| Compound | Symmetry | System | Functional | Remark | Result | expt. |
|---|---|---|---|---|---|---|
| Sc3CoIn2 | P4/mmm | (110) surface plane, film thickness 4.5 Å | r²SCAN+rVV10 | - | surface energy 1.44 J/m2 | - |
| La3N2S | P-3m1 | neutral S vacancy, 24-atom cell, from the pure elements | PBEsol | - | formation energy 4.54 eV | - |
| Ti6Bi2N | - | (0001) film, approximately 14 Å thick, indexed in the unit cell of the ordered structure | PBEsol | - | calculated band gap 0.00 eV | - |
| AuCu2In4 | C2/m | (100) surface plane, film thickness 10.7 Å | LDA | - | work function 4.28 eV | - |
| Zr3InN2 | P6_3/mmc | - | PBEsol | - | density of states within about 0.4 eV of the Fermi level 0.481 states/eV per atom | - |
| Hf2Zr2NbN5 | I4mm | - | vdW-DF3-opt1 | - | calculated band gap 0.00 eV | - |
| Ti2TaBi | P4/mmm | - | r²SCAN | - | formation energy -0.12 eV/atom | - |
| Sc3Zr2N4 | R-3m | - | SevenNet-l3i5 (machine-learned potential) | - | lowest optical phonon at the zone centre (negative if imaginary) 71.30 cm⁻¹ | - |
| TlBr2I | P6_3/mmc | Te substitutional on I, 1 in every 8 substituted | r²SCAN | - | lattice constant a 5.178 Å; lattice constant c 16.58 Å; mean distance from the doped site to its 2 nearest neighbours 2.741 Å; change in volume per atom -3.126 % | - |
| PdCu2Se4 | Imma | neutral Se vacancy defect (next to 3 Cu and 1 Pd), simulation box of 28 atoms | MS-B86bl | - | density of states within about 0.4 eV of the Fermi level 0.583 states/eV per atom | - |
| Cs2Au2SnS4 | Fddd | neutral S vacancy defect, simulation box of 36 atoms | PBE0 | - | calculated widest gap near the Fermi level 3.436 eV; calculated gap between filled and empty levels 3.436 eV | - |
| PbB2Se4 | I422 | (100) surface, 3.7 Å film | r²SCAN | - | surface energy 0.32 J/m2 | - |
| BaNiGe2 | R-3m | (11-20) surface plane, film thickness 8.1 Å | HSE06 | - | work function 3.14 eV | - |
| Sr2LaF8 | Immm | (001) surface plane, film thickness 18.2 Å | PBEsol | - | work function 6.29 eV | - |
| TaW2MoP4 | P-6m2 | S substituting for P (next to 3 Ta and 3 W), 1 in 16 | r²SCAN | - | lattice constant a 3.254 Å; lattice constant c 12.87 Å; mean distance from the doped site to its 6 nearest neighbours 2.492 Å; change in volume per atom -0.065 % | - |
| BiSBr | P2_1/m | - | r²SCAN+D3(BJ) | - | calculated smallest direct gap 2.167 eV | BiSBr (Pnma): smallest direct gap = 1.97 eV (nanostructure, diffuse reflectance) |
| Au2Sb | P6_3/mmc | (11-20) surface plane, film thickness 4.2 Å | PBEsol | doubtful | density of states within about 0.2 eV of the Fermi level 0.704 states/eV per atom | - |
| NbPt4Pd2 | C2/m | - | PET-OMAD-S (machine-learned potential) | - | volume 15.1 Å³/atom | - |
| Cu2MnGeS4 | I-42m | Hg substitutional on Cu, 1 in every 8 substituted | PBEsol | - | density of states within about 0.4 eV of the Fermi level 0.160 states/eV per atom; spin polarisation near the Fermi level -55.47 %; net spin moment of the cell 19 μB; largest spin moment on one atom 3.901 μB | - |
| CsVI3 | P6_3/mmc | - | r²SCAN+D3(BJ)-ATM | not the ground state | magnetic moment 0.60 μB/atom | - |
| Ba2LaRuO6 | Fm-3m | - | HISS | not the ground state | calculated band gap 3.23 eV | - |
| NbC | Amm2 | - | PBEsol | doubtful: it relaxed to a cell whose proportions differ from the given one's by over 8% | density of states within about 0.4 eV of the Fermi level 0.750 states/eV per atom; shear modulus (Hill average) 106.0 GPa; Young's modulus (Hill average) 283.3 GPa; Poisson's ratio (Hill average) 0.336; longitudinal speed of sound in a polycrystal 7.473 km/s; transverse speed of sound in a polycrystal 3.714 km/s | NbC (Fm-3m): shear modulus = 182 GPa, Young's modulus = 580 GPa; NbC (fcc, Fm-3m): Poisson's ratio = 0.21 |
| AuCuGa2O4 | P-6m2 | (11-20) surface plane, film thickness 6.0 Å | HISS+SOC | - | calculated band gap 1.97 eV | - |
| Ce2In | P6_3/mmc | (11-20) surface plane, film thickness 5.4 Å | r²SCAN | - | density of states within about 0.2 eV of the Fermi level 1.536 states/eV per atom; largest spin moment on one atom 0.781 μB | - |